Calculated properties

1. Bi1 In2 S6 Sb1 (Pmn21): PET-OMAD-S (machine-learned potential) energy of formation -0.48 eV per atom
2. calcium gallium arsenide (Ca3Ga2As4) (C2/c): r2SCAN mean electron mass 0.36 electron masses
3. WSi2C3 (P3m1): HSE06 (remark: doubtful: it includes the strain energy of another functional's geometry) energy of formation 0.15 eV per atom
4. silver cadmium aluminum sulfide (AgCd2AlS4) (I-42m): PBEsol (remark: doubtful) static permittivity 9.2
5. Ge3Si11 (R3m): GFN1-xTB (tight binding) mean electron mass 0.36 electron masses
6. potassium oxide (K2O) (Pnma): LDA calculated band gap 2.15 eV
7. Ge1 O8 Si1 Ti2 (I-4m2): r2SCAN (remark: without LO-TO splitting) top optical phonon 980 cm⁻¹
8. Ti2AlC (R-3m): PET-OMAD-S (machine-learned potential) energy of formation -0.74 eV per atom
9. 6H-SiC (P63mc): PBEsol volume 10.4 Å³ per atom [expt.: volume 10.36 Å³/atom (6-layer polytype, diffraction)]
10. CsC2O2 (C2/m), -1.2% uniaxial strain along [010]: HSE06 calculated band gap 4.21 eV
11. SrPb5S6 (C2/m): r2SCAN lowest optical phonon at the zone centre (negative if imaginary) 43.90 cm⁻¹
12. lanthanum gallium oxide (La7GaO12) (P1): PBEsol density 6.516 g/cm³, mean distance to the nearest neighbour 2.218 Å, lattice constant a 5.900 Å, lattice constant b 5.929 Å, lattice constant c 8.999 Å, mean distance from La to its 6 nearest neighbours 2.448 Å
13. Mg6SnO8 (Fm-3m): LDA+U mean electron mass 0.34 electron masses
14. TiAu4 intermetallic (I4/m): r2SCAN+D3(BJ)-ATM volume 16.8 Å³ per atom
15. Br4 I2 Mg1 Sc1 Tl1 (C2): PBEsol lowest optical phonon at the zone centre (negative if imaginary) 26.13 cm⁻¹, mean electronic relative permittivity 4.402, long-wavelength refractive index (mean over directions) 2.098
16. zirconium tungsten aluminum carbide (ZrW2AlC2) (P63/mmc): PET-OMAD-S (machine-learned potential) (remark: without LO-TO splitting) top optical phonon 654 cm⁻¹